First-principles data

Compound & Symmetry & System & Method & Remark & Result & observed \\
\hline
Bi$_{4}$Mg$_{5}$Ca & P$\bar{3}$m1 & - & LDA & - & ΔE$_{f}$ -0.44 eV atom⁻¹ & - \\
Sr2PtCu3 & R-3m & - & r²SCAN & - & ΔE$_{f}$ -0.24 eV atom⁻¹ & - \\
Ni$_{2}$Co$_{2}$Cu & C2/m & - & HSEsol & doubtful: the cell isn't fully relaxed & electronic DOS in a window of about ±0.4 eV centered on the Fermi energy 0.538 states/eV per atom; spin polarization near the Fermi level -62.39 %; largest local spin magnetic moment μ$_{spin}$ 2.101 Bohr magnetons & - \\
antimonselite (antimony(III) selenide) & - & -3% equibiaxial strain in (100) & r2SCAN+D3(BJ) & - & average volume per atom 27.0 Å3/atom & unstrained Sb2Se3 (Pnma): volume 27.09 Å³/atom (diffraction) \\
ordered Sr$_{0.5}$Ca$_{0.5}$Cl & R$\bar{3}$m & - & GGA-PBEsol & - & average volume per atom 35.6 Å3/atom & - \\
BaMo2O4 & Imma & - & PBEsol+SOC & - & magnetic moment 0.00 Bohr magnetons per atom & - \\
Mo$_{2}$WTaN$_{4}$ & Amm2 & - & HSEsol+SOC & - & electronic DOS in a window of about ±0.2 eV centered on the Fermi energy 0.330 states/eV per atom & - \\
ordered YTa$_{0.5}$Nb$_{0.5}$Se$_{4}$ & C2 & - & PET-OMAD-S (machine-learned potential) & - & lowest Γ-point phonon frequency excluding acoustic modes (imaginary reported as negative) 48.29 1/cm & - \\
SnAuAs & R3m & - & PET-MAD-S 1.6+D3(BJ) (machine-learned potential) & - & ΔE$_{f}$ 0.03 eV atom⁻¹ & - \\
WSCl4 & P-1 & - & HSE06+D3(BJ) & - & calculated band-gap energy 2.78 eV & - \\
Sn$_{2}$Al$_{3}$CoY$_{3}$ & P$\bar{6}$2m & - & MACE-MPA-0 (machine-learned potential) & - & elastic stiffness coefficient c$_{44}$ 71.71 GPa; ν$_{VRH}$ 0.245; polycrystalline longitudinal sound velocity 5.087 km/s; speed of sound (shear waves, polycrystal) 2.957 km/s; elastic Debye temperature θ$_{D}$ 351.2 K & - \\
Y$_{2}$SSe$_{2}$ & Immm & +1.5% equibiaxial strain in (100) & DD-r2SCANH & - & calculated band-gap energy 2.28 eV & - \\